First-principles data

When C5H9NO3S [P1] (at 4.5 GPa) is calculated with r²SCAN+rVV10, the theoretical smallest direct gap is 4.425 eV.
When Rb4NaLiB2P4 [Cm] is calculated with GW (G0W0 from HSE06), the theoretical smallest direct gap is 3.267 eV and the median optical transition energy is 5.909 eV.
When C4H10Cl2N10Zn [C2/c] (at 12 GPa) is calculated with DFT-HSE06, the theoretical smallest direct gap is 5.660 eV.
We ran DFT-HSE06 on BaRa2Ga3Si3H3 [R3] and found that its theoretical smallest direct gap is 1.536 eV.
We ran PBEsol+D3 on Al4Ge4Te3S [Pm] and found that its theoretical smallest direct gap is 0.697 eV.
When hexagonal LiO (starting from the P63/mmc structure) is calculated with HSEsol, the theoretical smallest direct gap is 4.262 eV. When it is measured, the optical gap is 3.0 eV (powder, 295 K, UV/Vis diffuse reflectance).
When BaZrO3 [I4/mcm] (+6.75% shear strain between [110] and [001]) is calculated with DFT-HSE06, the theoretical smallest direct gap is 4.441 eV, the strain energy is 19.25 meV/atom and the σ_shear is 6.273 GPa. When unstrained BaZrO3 (cubic perovskite, Pm-3m) is measured, the smallest direct gap is 4.86 eV (UV-visible transmittance).
We ran DFT-HSE06 on fergusonite LuNbO4 [C2/c] (+4.5% biaxial strain in the (001) plane) and found that its theoretical smallest direct gap is 5.442 eV and its median optical transition energy is 9.981 eV.
We ran DFT (LDA) on CSi5 [R32] (+1% biaxial strain parallel to (0001)) (remark: doubtful: the gap is so narrow that the bands may be crossed or inverted) and found that its theoretical smallest direct gap is 0.894 eV.
We ran r²SCANh+SOC on InAl4Sb2As3 [I-4m2] and found that its theoretical smallest direct gap is 1.387 eV.
When Rb2NaSbO4 [I-4] is calculated with B1WC, the theoretical smallest direct gap is 4.297 eV.
When the Ta-Ir-Cu-In compound TaIrCuIn [F-43m] is calculated with DFT-HSE06, the theoretical smallest direct gap is 1.662 eV.
We ran HSEsol on C3H6N8 [P-1] (under an applied pressure of 1.5 GPa) and found that its theoretical smallest direct gap is 5.232 eV.
When HfSn2PtS8 (hafnium tin platinum sulfide) [P3m1] (+3.6% biaxial strain parallel to (0001)) is calculated with GW (G0W0 from HSE06), the theoretical smallest direct gap is 2.236 eV and the median optical transition energy is 5.429 eV.
We ran HSE06+D3 on C16H4Cl4N4 [P-1] (at 0.5 GPa) and found that its theoretical smallest direct gap is 2.356 eV.
When CsSe3 (cesium selenide) [P-1] (+0.8% strain applied along the [001] axis) is calculated with PBE0, the theoretical smallest direct gap is 2.539 eV.
We ran r²SCAN+rVV10 on Bi5SbS4Te5 [P3m1] and found that its theoretical smallest direct gap is 0.407 eV.
When Pb2MgSbBi [Cmc21] is calculated with DFT-HSE06 (remark: doubtful: the gap is so narrow that the bands may be crossed or inverted), the theoretical smallest direct gap is 0.521 eV.
When C6H4BBrO2 [C2/c] (under biaxial strain of -2.25% in the (001) plane, other dimensions fixed) is calculated with HSE06+D3, the theoretical smallest direct gap is 4.815 eV.
When InSc3STe5 [Cm] is calculated with BEEF-vdW, the theoretical smallest direct gap is 0.726 eV.
When C2MgN2Se2 [P21/c] (under an applied pressure of 4.5 GPa) is calculated with r²SCAN+D3(BJ), the theoretical smallest direct gap is 3.018 eV.
When KLaHf2O6 [Amm2] is calculated with HSE06@PBE, the theoretical smallest direct gap is 5.738 eV.
We ran DFT-HSE06 on SbAs3Te6 [P21/m] (under biaxial strain of +3.6% in the (001) plane, other dimensions fixed) and found that its theoretical smallest direct gap is 0.810 eV, its strain energy is 13.51 meV/atom and its mean in-plane normal stress in the tension-positive convention is 1.730 GPa.
We ran DFT-HSE06 on RbNaPo [P4/nmm] and found that its theoretical smallest direct gap is 1.944 eV and its median optical transition energy is 5.023 eV.
When Cs2CuAuCl2Br4 [I4/mmm] is calculated with DFT-HSE06, the theoretical smallest direct gap is 1.341 eV and the hole effective mass (harmonic mean over directions) is 0.431 mₑ.
When SrCu6F8 (strontium copper fluoride) [R-3] is calculated with DFT-HSE06, the theoretical smallest direct gap is 1.957 eV.
When Mg2Pb3S3Se2 [Imm2] is calculated with DFT-HSE06, the theoretical smallest direct gap is 1.229 eV.
When cubic BaTiO3 is calculated with GW (G0W0 from PBE), the theoretical smallest direct gap is 3.187 eV. As measured, it has a band gap of 3.41 eV (thermal gap from high-temperature equilibrium conductivity (above 600 C), conductivity minimum vs PO2).
We ran CAM-B3LYP on the Hf-Ni-Ga-Bi compound Hf2Ni2GaBi [P-4m2] (using the Hf2Pt2GaBi cell parameters) and found that its theoretical smallest direct gap is 2.243 eV.
When CsPbInBr5Cl [P1] (under an applied pressure of 3 GPa) is calculated with DFT-r2SCAN, the theoretical smallest direct gap is 3.048 eV.
When SnS2 (tin sulfide) [R-3m] (under uniaxial strain of +2.4% in the [1-100] direction, other dimensions fixed) is calculated with HLE17, the theoretical smallest direct gap is 1.849 eV. When unstrained SnS2 (CdI2 type, P-3m1) is measured, the smallest direct gap is 2.88 eV (single crystal, forbidden direct transitions, optical absorption).
We ran r²SCAN0 on CrNiF6 (chromium nickel fluoride) [R-3] (under biaxial strain of -3% in the (0001) plane, other dimensions fixed) and found that its theoretical smallest direct gap is 3.818 eV, its largest on-site spin moment is 1.828 μ_B, its strain energy is 4.742 meV/atom and its mean in-plane normal stress in the tension-positive convention is -2.457 GPa.